Computed values

With PBE+D3(BJ), we obtain for ordered Hf0.5Ti0.5Br2.5Cl1.5 (P1, no. 1) ((001) biaxial strain, ε = +1.5%) a unit-cell edge length a of 6.294 Å, a cell length b of 6.455 Å, a unit cell dimension c of 7.583 Å, a density of 4.093 g/cc, a mean distance to the closest neighbouring atom of 2.416 Å and a min. Cl–1NN distance of 2.191 Å. With r2SCAN, we obtain for ordered SrZr0.5Ti0.5O3 (Pmm2, no. 25) (at 2 GPa) a unit-cell edge length a of 4.028 Å, a cell length b of 7.974 Å, a unit cell dimension c of 4.087 Å, a density of 5.191 g/cc, a mean distance to the closest neighbouring atom of 2.093 Å and a min. Sr–1NN distance of 2.689 Å. With LDA, we obtain for K2TaNbO6 (R3m) a unit-cell edge length a of 5.581 Å, a unit cell dimension c of 13.69 Å and a density of 6.045 g/cc. Calculations on Nb1 Te4 W1 (P-6m2, no. 187) (at 4 GPa) with rev-vdW-DF2 yield a unit-cell edge length a of 3.536 Å, a unit cell dimension c of 13.33 Å, a density of 9.055 g/cc, a mean distance to the closest neighbouring atom of 2.746 Å and an average Nb-site bond length (6 nearest neighbors) of 2.766 Å. Measurements on La2 Li1 O6 Ru1 (P21/c) find a = 5.556, b = 5.598 Å (powder, 300 K, neutron diffraction, on the paper's own axes). With PBE, we obtain for La2 Li1 O6 Ru1 (P2_1/c, no. 14) ((100) biaxial strain, ε = -1.5%) (remark: not the ground state) a unit-cell edge length a of 5.572 Å, a cell length b of 5.690 Å, a unit cell dimension c of 9.471 Å, a density of 6.464 g/cc, a mean distance to the closest neighbouring atom of 2.064 Å and a min. Ru–1NN distance of 1.960 Å. Calculations on As1 B4 N1 P2 (Amm2, no. 38) with PBEsol yield a unit-cell edge length a of 3.110 Å, a cell length b of 6.230 Å, a unit cell dimension c of 8.773 Å, a density of 3.793 g/cc, a mean distance to the closest neighbouring atom of 1.790 Å and a min. As–1NN distance of 1.941 Å. With r2SCAN, we obtain for Ga1 In2 Sb3 (Cc, no. 9) ((010) biaxial strain, ε = +1%) a unit-cell edge length a of 13.70 Å, a cell length b of 7.784 Å, a unit cell dimension c of 8.784 Å, a density of 5.505 g/cc, a mean distance to the closest neighbouring atom of 2.726 Å and a min. Sb–1NN distance of 2.666 Å. With PBEsol, we obtain for In2GaAlAs4 (Pmm2) (+1.2% biaxial strain in the (010) plane) a unit-cell edge length a of 4.203 Å, a cell length b of 4.127 Å, a unit cell dimension c of 11.91 Å, a density of 5.033 g/cc, a mean distance to the closest neighbouring atom of 2.540 Å and a min. Ga–1NN distance of 2.496 Å. With PBEsol, we obtain for Br6 Ga1 K2 Tl1 (Fm-3m, no. 225) a unit-cell edge length a of 11.12 Å, a density of 4.017 g/cc and a mean distance to the closest neighbouring atom of 2.867 Å. Calculations on Fe2 Ta1 Ti1 (Fm-3m, no. 225) with PBEsol yield a unit-cell edge length a of 5.946 Å, a density of 10.76 g/cc and a mean distance to the closest neighbouring atom of 2.575 Å. With PBE+D3(BJ), we obtain for ordered W0.75Mo0.25Se1.5Te0.5 (Pm, no. 6) ((001) biaxial strain, ε = -2.4%) a unit-cell edge length a of 5.627 Å, a cell length b of 3.253 Å, a unit cell dimension c of 13.25 Å, a density of 9.422 g/cc, a mean distance to the closest neighbouring atom of 2.552 Å and a min. Se–1NN distance of 2.518 Å. Calculations on Ag1 Al4 Pd1 (R-3m, no. 166) (at 7.5 GPa) with PBE yield a unit-cell edge length a of 4.155 Å, a unit cell dimension c of 20.52 Å, a density of 5.232 g/cc, a mean distance to the closest neighbouring atom of 2.517 Å and an average Ag-site bond length (8 nearest neighbors) of 2.585 Å. With PBE, we obtain for ordered W0.5Mo0.5N (Pmm2, no. 25) ((100) biaxial strain, ε = -2%) a unit-cell edge length a of 2.910 Å, a cell length b of 2.819 Å, a unit cell dimension c of 4.881 Å, a density of 12.76 g/cc, a mean distance to the closest neighbouring atom of 2.156 Å and a min. N–1NN distance of 2.131 Å. Calculations on Mg3Ag4In (R-3m) with r2SCAN yield a unit-cell edge length a of 4.693 Å, a unit cell dimension c of 23.06 Å, a density of 7.013 g/cc, a mean distance to the closest neighbouring atom of 2.839 Å, a min. In–1NN distance of 2.890 Å and a first-shell In bond distance (max.) of 2.924 Å. With PBE+D3(BJ), we obtain for Mg2ZrGeO6 (Pmm2) a unit-cell edge length a of 3.730 Å, a cell length b of 7.273 Å, a unit cell dimension c of 4.741 Å, a density of 3.983 g/cc and a mean distance to the closest neighbouring atom of 1.906 Å. With LDA, we obtain for Cr1 Mo6 N8 W1 (Pm, no. 6) ((001) biaxial strain, ε = -1%) a unit-cell edge length a of 4.800 Å, a cell length b of 2.771 Å, a unit cell dimension c of 11.24 Å, a density of 10.26 g/cc, a mean distance to the closest neighbouring atom of 2.098 Å and a min. N–1NN distance of 2.041 Å. With PBE+U, we obtain for Al4 Co1 O7 (C2/c, no. 15) a unit-cell edge length a of 12.46 Å, a cell length b of 8.754 Å, a unit cell dimension c of 5.343 Å and a β (conventional cell) of 106.1 °. In experiments on ZrP (NaCl type, Fm-3m) at ambient pressure, a = 5.27 Å. In experiments on ZrP (α, Fm-3m) at ambient pressure, the density is 5.43 g/cm³ (X-ray). With r2SCAN, we obtain for ZrP (Fm-3m) (at 7.5 GPa) a unit-cell edge length a of 5.206 Å, a density of 5.752 g/cc, a mean distance to the closest neighbouring atom of 2.603 Å, a min. P–1NN distance of 2.603 Å, a first-shell P bond distance (max.) of 2.603 Å and a volume change of -4.686 %. With PBE+D3(BJ), we obtain for Mo1 S8 Ta1 V2 (P-6m2, no. 187) ((0001) biaxial strain, ε = +1.5%) a unit-cell edge length a of 3.238 Å, a unit cell dimension c of 23.52 Å, a density of 4.940 g/cc, a mean distance to the closest neighbouring atom of 2.405 Å, a min. S–1NN distance of 2.373 Å and a first-shell S bond distance (max.) of 2.455 Å. With PBE, we obtain for Be4 Cu1 Zn1 (F-43m, no. 216) a unit-cell edge length a of 6.097 Å, a density of 4.835 g/cc and a mean distance to the closest neighbouring atom of 2.274 Å. With PBE, we obtain for Co2 Fe1 Ni1 (Cmmm, no. 65) ((001) biaxial strain, ε = -1.5%) a unit-cell edge length a of 4.920 Å, a cell length b of 7.029 Å, a unit cell dimension c of 2.523 Å, a density of 8.848 g/cc, a mean distance to the closest neighbouring atom of 2.460 Å and a min. Fe–1NN distance of 2.460 Å. Calculations on Ba2TiRuO6 (Fm-3m) with PBE yield a unit-cell edge length a of 8.043 Å, a density of 6.632 g/cc and a mean distance to the closest neighbouring atom of 2.171 Å. With rev-vdW-DF2, we obtain for Cd3 Se2 Sn1 Te2 (P4mm, no. 99) (-0.8% axial strain in the [110] direction) a unit-cell edge length a of 4.212 Å, a unit cell dimension c of 11.95 Å, a density of 6.805 g/cc, a mean distance to the closest neighbouring atom of 2.888 Å, a min. Se–1NN distance of 2.828 Å and a first-shell Se bond distance (max.) of 2.994 Å. In experiments on La2NCl3 (Ibam), a = 13.758, b = 6.922, c = 6.185 Å (on the paper's own axes). With PBEsol, we obtain for La2NCl3 (Ibam) (-0.5% biaxial strain in the (001) plane) a unit-cell edge length a of 6.787 Å, a cell length b of 13.62 Å, a unit cell dimension c of 6.085 Å, a density of 4.701 g/cc, a mean distance to the closest neighbouring atom of 2.622 Å and a min. Cl–1NN distance of 2.882 Å. With PBEsol, we obtain for Mn3 Ta1 Zn4 (Cmmm, no. 65) a unit-cell edge length a of 7.228 Å, a cell length b of 10.93 Å, a unit cell dimension c of 2.724 Å, a density of 9.370 g/cc, a mean distance to the closest neighbouring atom of 2.588 Å and a min. Ta–1NN distance of 2.596 Å. With PBE, we obtain for Co3 Ir1 (Pmm2, no. 25) a unit-cell edge length a of 2.610 Å, a cell length b of 4.124 Å, a unit cell dimension c of 4.430 Å, a density of 12.85 g/cc, a mean distance to the closest neighbouring atom of 2.524 Å and a min. Co–1NN distance of 2.509 Å. As measured, Ag (P63/mmc) has a = 2.886, c = 10 Å (diffraction). As measured, Ag (Fm-3m) has a density of 10.49 g/cm³ (at STP). With PBEsol, we obtain for 4H-Ag (P63/mmc) (started as P63/mmc) a unit-cell edge length a of 2.868 Å, a unit cell dimension c of 9.355 Å, a density of 10.75 g/cc, a mean distance to the closest neighbouring atom of 2.866 Å and a closest interatomic contact involving silver of 2.866 Å. With PBE, we obtain for C3 Hf2 W2 (R-3m, no. 166) (+1% axial strain in the [0001] direction) a unit-cell edge length a of 3.159 Å, a unit cell dimension c of 31.24 Å, a density of 14.03 g/cc, a mean distance to the closest neighbouring atom of 2.198 Å, a min. W–1NN distance of 2.168 Å and a first-shell W bond distance (max.) of 2.263 Å. With PBE+U, we obtain for Fe1 O8 Tl2 V2 (P4bm, no. 100) a unit-cell edge length a of 9.075 Å and a unit cell dimension c of 5.676 Å. In experiments on O4 P1 Sc1 (pretulite, I41/amd), the density is 3.71 g/cm³ (calculated from X-ray cell). With PBEsol, we obtain for O4 P1 Sc1 (I-4, no. 82) a unit-cell edge length a of 5.687 Å, a unit cell dimension c of 8.049 Å, a density of 1.785 g/cc and a mean distance to the closest neighbouring atom of 1.605 Å. With PBE, we obtain for MnCoNi6 (C2/m) (-0.5% biaxial strain in the (001) plane) a unit-cell edge length a of 7.884 Å, a cell length b of 3.533 Å, a unit cell dimension c of 7.127 Å, a density of 8.714 g/cc, a mean distance to the closest neighbouring atom of 2.482 Å and a min. Co–1NN distance of 2.485 Å. Calculations on Co1 Ge1 Ni1 Si1 (P2_1, no. 4) (+3.6% axial strain in the [010] direction) with PBE yield a unit-cell edge length a of 4.519 Å, a cell length b of 4.750 Å, a unit cell dimension c of 4.521 Å, a density of 7.473 g/cc, a mean distance to the closest neighbouring atom of 2.352 Å and a min. Co–1NN distance of 2.319 Å.